DFT results

| Compound | Space group | experiment | Method | Result |
|---|---|---|---|---|
| monoclinic manganese tetraboride | P21/c | - | optB86b-vdW | rigidity modulus μ of the isotropic aggregate 239 GPa; E_iso 555 GPa; effective isotropic Poisson ratio 0.163; C11 524 GPa; C12 89.3 GPa; C13 103 GPa |
| tetragonal BaMn2P2 | I4/mmm | a = 4.037, c = 13.061 Å | PBE+D3 | cell parameter a 3.758 angstrom; length of lattice vector c 12.659 angstrom |